Simulation summary

According to PBE, layered perovskite Sr2MoO4 in I4/mmm has a V/N of 14.5 Å³/atom.
At the MACE-MPA-0 (machine-learned potential) level, TiSn2C3 in P3m1 shows a V/N of 14.6 Å³/atom.
At the r²SCAN+D3(BJ) level, Ga3PSb2 in P3m1, No. 156 (under 1.5 GPa pressure) shows a V/N of 24.9 Å³/atom.
As measured, unstrained ZrO2 (Pca21) has a volume of 11.28 Å³/atom (diffraction). According to PBE, ZrO2 in Pca21 (+0.8% uniaxial strain along [001]) has a V/N of 11.7 Å³/atom.